Computed values

rhombohedral NaOH (R3m), +0.75% shear strain between [0001] and [11-20] / PBEsol / strain energy per atom: 0.039 meV per atom / τ$_{shear}$: 0.183 GPa
MgPbSSe (R3m) / PBEsol / average electron effective mass: 0.27 mₑ
tetragonal BiCuSeO (P4/nmm), -3% biaxial strain in the (110) plane, other dimensions held / PBEsol / reciprocal of the direction-averaged inverse hole effective mass: 0.375 mₑ / strain energy per atom: 21.56 meV per atom / average in-plane stress (tensile positive): -7.152 GPa [experiment: unstrained BiCuSeO (P4/nmm): hole mass 0.6 m_e (powder)]
rhombohedral FeF3 (R-3c), +1.5% biaxial strain in the (0001) plane / PBE / atomic volume: 14.7 Å³ per atom [experiment: unstrained FeF3 (R-3c): volume 12.98 Å³/atom (diffraction)]
monoclinic BeMnAsCl (Cm), on the lattice of BeMnPCl / LDA / magnetization M: 0.00 μB per atom
rhombohedral Lu$_2$O$_3$ (R-3c) / r2SCAN / average electron effective mass: 0.41 mₑ
hexagonal ThHg$_2$ (P6$_3$/mmc), -2.4% biaxial strain in the (10-10) plane / LAK / density of states within about 0.2 eV of the Fermi energy: 0.309 states/eV per atom
monoclinic In$_2$GaAlN$_4$ (Cm), +2% biaxial strain in the (001) plane, other dimensions held / PBE / calculated E$_{gap}$: 0.60 eV
rhombohedral Ga$_4$Al$_3$Sb$_7$ (R3m) / PET-OMat-S (machine-learned potential) / C$_{44}$: 25.58 GPa / ν$_H$: 0.246 / empirical-model Hv: 4.343 GPa / longitudinal wave velocity of the polycrystalline aggregate: 4.230 km/s / transverse sound velocity v$_t$ of the polycrystalline aggregate: 2.454 km/s / Θ$_D$ (elastic): 260.6 K
tetragonal Na$_3$PO$_4$ (I-42m) / LDA / atomic volume: 13.0 Å³ per atom
rhombohedral BiRuO$_3$ (R3c) / PET-OMat-S (machine-learned potential) / atomic volume: 12.4 Å³ per atom
AgCu5I6 (Pm), +1.5% uniaxial strain along [010], other dimensions held / HSE06+D3(BJ) / calculated smallest direct gap: 2.474 eV